DFT results

compound	symmetry	functional	result	experiment
La<sub>4</sub>CuO<sub>7</sub>	C2/m, No. 12	DFT-r2SCAN	B<sub>0</sub> 128 GPa	-
La<sub>2</sub>NiIrGe<sub>4</sub>	Amm2, No. 38	DFT-r2SCAN	real part of the dielectric function at 633 nm -0.05; ε″(633 nm) 15	-
Sr<sub>9</sub>CaSi<sub>6</sub>	I4/m, No. 87	DFT-r2SCAN	density of states at the Fermi energy 0.21 per eV per atom	-
LiBi<sub>2</sub>InO<sub>6</sub>	R3, No. 146	r2SCAN shifted to the HSE06 gap	computed absorption onset energy minus bandgap 0.29 eV; photon energy at which the direct absorption coefficient reaches 10 μm⁻¹ 2.27 eV; linear absorption coefficient (direct transitions, 589 nm) 0.00 per μm; ideal solar cell efficiency for a 0.5 μm thick absorber with direct absorption only 14.7 %	-
MnCo<sub>2</sub>InC	P4/mmm, No. 123	DFT-r2SCAN	volume-specific absorption cross-section σ<sub>abs</sub>/V of a small sphere in H₂O (400–700 nm) 13 μm²/μm³; volume-specific absorption cross-section σ<sub>abs</sub>/V of a small sphere in H₂O (700–1350 nm) 5.1 μm²/μm³	-
Rb<sub>2</sub>TiO<sub>3</sub>	Cmcm, No. 63	DFT-r2SCAN	hull distance 0.0 meV atom⁻¹; cohesion energy 5.07 eV atom⁻¹; calculated density 4.23 g/cc	-
SrCaAs<sub>2</sub>	P-62m, No. 189	r2SCAN+rVV10	V<sub>zz</sub> at the Sr nucleus -2.26 ×10²¹ V/m²; η of the EFG at Sr 0.12; absolute value of eQV_zz/h at the strontium nucleus 16.7 MHz; highest-frequency Sr NQR line 2.78 MHz; V<sub>zz</sub> at the Ca nucleus -0.94 ×10²¹ V/m²; η of the EFG at Ca 0.17	-
SrMnZr<sub>2</sub>N<sub>4</sub>	Cmcm, No. 63	DFT-r2SCAN	minimum Mn–N interatomic distance 1.95 angstrom; minimum Zr–N interatomic distance 2.12 angstrom; minimum Sr–N interatomic distance 2.58 angstrom	-
SrRuO<sub>3</sub>	P6<sub>3</sub>/mmc, No. 194	DFT-r2SCAN	free-carrier plasma frequency 1.88 eV; r.m.s. Fermi speed 2.51 ×10⁵ m/s; ρλ 36.8 ×10⁻¹⁶ Ω m²; minimum plasma energy ħω_p 1.64 eV; highest plasma frequency ω<sub>p</sub> in any direction 1.99 eV; electrical resistivity times electron mean free path (ρ·λ) for transport along the best axis 30.5 ×10⁻¹⁶ Ω m²	SrRuO3 (Pnma): plasma energy 3.41 eV (film, Drude-Lorentz fit to ellipsometry)
Cr<sub>4</sub>ZnAlC<sub>2</sub>	P-6m2, No. 187	DFT-r2SCAN	average Bader charge of Cr 0.77 e; average Bader charge of Zn -0.32 e; average Bader charge of Al 0.31 e; average Bader charge of C -1.53 e	-
NbPdS<sub>2</sub>	P6<sub>3</sub>/mmc, No. 194	DFT-r2SCAN	V<sub>zz</sub> at the Nb nucleus -8.09 ×10²¹ V/m²; η of the EFG at Nb 0.00; absolute value of eQV_zz/h at the niobium nucleus 62.6 MHz; highest-frequency Nb NQR line 10.4 MHz; V<sub>zz</sub> at the S nucleus 2.57 ×10²¹ V/m²; η of the EFG at S 0.00	-
La<sub>5</sub>Ru<sub>2</sub>	C2/c, No. 15	DFT-r2SCAN	V<sub>zz</sub> at the Ru nucleus 11.6 ×10²¹ V/m²; η of the EFG at Ru 0.24; absolute value of eQV_zz/h at the ruthenium nucleus 129 MHz; highest-frequency Ru NQR line 38.3 MHz	-
AuSn<sub>4</sub>Sb<sub>2</sub>	C2/m, No. 12	r2SCAN+rVV10	ρλ along the worst axis 34.8 ×10⁻¹⁶ Ω m²	-
Fe<sub>2</sub>MnGa	I4/mmm, No. 139	DFT-r2SCAN	ΔE<sub>f</sub> -0.05 eV atom⁻¹	-
Ag3CuRh2O6	C2/m	r2SCAN+U	ΔE<sub>f</sub> -0.72 eV atom⁻¹	-
Ba3GaS4Cl	Pnma	r2SCAN+rVV10	slope of E<sub>g</sub> versus pressure -3.1 meV/GPa; computed dE_g/d ln V 0.14 eV; computed slope of the minimum direct gap vs. ln(V/V<sub>0</sub>) 0.14 eV; B 45.1 GPa	-
Rb<sub>2</sub>NpF<sub>8</sub>	I4/mmm, No. 139	DFT-r2SCAN	μ<sub>0M</sub> 0.048 T	-
La<sub>6</sub>PdCl<sub>11</sub>	C2/m, No. 12	r2SCAN+rVV10	conduction-band effective mass 1.90 m0	-
KLiS	P4/nmm, No. 129	DFT-r2SCAN	ΔE(VB1–VB2) 0.00 eV	-
Ta<sub>4</sub>Ir<sub>5</sub>Ga	Pmmm, No. 47	DFT-r2SCAN	minimum Ir–Ga interatomic distance 2.74 angstrom; minimum Ta–Ir interatomic distance 2.77 angstrom	-
In<sub>8</sub>Bi	I4/mmm, No. 139	DFT-r2SCAN	volume-specific absorption cross-section σ<sub>abs</sub>/V of a small sphere in H₂O (400–700 nm) 4.6 μm²/μm³; volume-specific absorption cross-section σ<sub>abs</sub>/V of a small sphere in H₂O (700–1350 nm) 1.1 μm²/μm³	-
AgBi<sub>6</sub>O<sub>4</sub>(PO<sub>4</sub>)<sub>4</sub>	P-1, No. 2	DFT-r2SCAN	slope of E<sub>g</sub> versus pressure -4.6 meV/GPa; computed dE_g/d ln V 0.31 eV; computed slope of the minimum direct gap vs. ln(V/V<sub>0</sub>) 1.82 eV; B 66.6 GPa	-
TlLa<sub>5</sub>S<sub>8</sub>	I-4, No. 82	DFT-HSE06	computed E<sub>g</sub> 2.13 eV	-
Li2Mg5H12	C2/m	DFT-r2SCAN	electron effective mass m<sub>e</sub>* along the b direction 0.23 m0; electron effective mass at 2° from [101] 0.75 m0; electron mass 21° off the c-axis 1.4 m0	-
AgPtAsO<sub>6</sub>	P-31c, No. 163	DFT-HSE06	largest magnitude of the magnetisation integrated over one Ag-centred atomic sphere 0.68 Bohr magnetons; largest magnitude of the magnetisation integrated over one O-centred atomic sphere 0.13 Bohr magnetons	-
Mg<sub>12</sub>PtIn<sub>3</sub>	P4/mmm, No. 123	DFT-r2SCAN	number of electrons in occupied 5d states per Pt atom 9.5; centre of gravity of the occupied Pt 5d states with respect to the Fermi energy -3.20 eV; number of electrons in occupied 5s states per In atom 1.7; centre of gravity of the occupied In 5s states with respect to the Fermi energy -5.58 eV; number of electrons in occupied 5p states per In atom 3.6; centre of gravity of the occupied In 5p states with respect to the Fermi energy -2.50 eV	-
Ce<sub>6</sub>Pa<sub>4</sub>O<sub>19</sub>	Cm, No. 8	DFT-r2SCAN	total magnetic moment per atom 0.21 μ_B/atom	-
Dy<sub>5</sub>Ni<sub>2</sub>Sb	I4/mcm, No. 140	DFT-r2SCAN	absolute value of eQV_zz/h at the antimony nucleus 3.88 MHz; highest-frequency Sb NQR line 1.17 MHz	-
AuBi	P6<sub>3</sub>/mmc, No. 194	r2SCAN+rVV10	ΔE<sub>f</sub> 0.00 eV atom⁻¹	-
CrFe<sub>6</sub>Ge	P4/mmm, No. 123	DFT-r2SCAN	absolute value of eQV_zz/h at the germanium nucleus 1.80 MHz; highest-frequency Ge NQR line 0.300 MHz	-
Cs<sub>2</sub>RbInP<sub>2</sub>	Ibam, No. 72	r2SCAN with spin–orbit coupling	SOC-induced valence-band spin splitting 0.00 meV; k-linear spin-splitting coefficient of the valence band 0.00 eV Å; conduction-electron spin splitting 0.00 meV; spin-splitting parameter α of the conduction band 0.00 eV Å	-
Rb3YSc2Se6	C2/m	r2SCAN+rVV10	ΔE(VB1–VB2) 0.00 eV	-